Sc3Ti4WN8 in I4/mmm, no. 139 | r2SCAN | net moment: 0.0 μB/atom
BaLaHOF2 in R-3m | r2SCAN+rVV10 | volume: 17 Å³/atom
hexagonal Li2O2 in P6_3/mmc, no. 194 | HSE06 | calculated band gap: 4.4 eV; vs expt.: optical gap = 3.0 eV (powder, 295 K, UV/Vis diffuse reflectance)
ZrRuTe in F-43m, no. 216 | the study of doping limits (r2SCAN+rVV10, against HSE06's band edges) | p-type doping limit above the valence-band top: 0.02 eV | n-type doping limit below the conduction-band bottom: 0.22 eV
SrNd2Ga2O7 in P1, no. 1 | r2SCAN | density: 6.97 g/cm³ | energy above competing phases: 32 meV/atom
SiC in Pmc21, element: Cu | the filling of voids (a learned potential's choice of filling) | Cu atoms taken up per formula unit: 0.050
CaNb2Ga4 in I4/mmm, no. 139 | r2SCAN | energy of formation: -0.4 eV/atom
NdSbO4 in C2/c, no. 15 | r2SCAN | volume: 13 Å³/atom
Sc5Ni3 in Pnma, no. 62 | r2SCAN | density: 4.62 g/cm³ | energy above competing phases: 47 meV/atom | cohesive energy: 4.58 eV/atom | states at Fermi level: 0.96 per eV per atom
(0001)-oriented In3Hf6N4 surface in P-6m2, no. 187 | r2SCAN | work function: 4.0 eV
(112)-oriented LaPt2B2C surface in I4/mmm, no. 139 | the study of adsorption in BEEF-vdW (on RPBE's structures) | spread of the adsorption energy of H over BEEF-vdW's ensemble: 0.11 eV | spread of the adsorption energy of CH3 over BEEF-vdW's ensemble: 0.17 eV | spread of the adsorption energy of H less that of CH3 over BEEF-vdW's ensemble: 0.24 eV
Ti6Ru3ZnAl2 in I4/mmm | r2SCAN | bulk modulus: 170 GPa
Ba2La2GeS3 in Pmma, no. 51 | PBEsol | bulk modulus: 56 GPa
(001)-oriented Ti10NbV17S48 surface in C2/m, no. 12 | r2SCAN | adsorption energy of whole H2 in r2SCAN: -0.30 eV
In4As3P in P-43m, no. 215 | r2SCAN | density: 5.36 g/cm³ | energy above competing phases: 4 meV/atom | cohesive energy: 3.08 eV/atom
thortveitite-type In2Si2O7 | a search for surface states (r2SCAN) | calculated part of the gap that surface states fill: 0.65 eV | calculated reach of filled surface states into the gap: 0.29 eV | calculated reach of empty surface states into the gap: 0.36 eV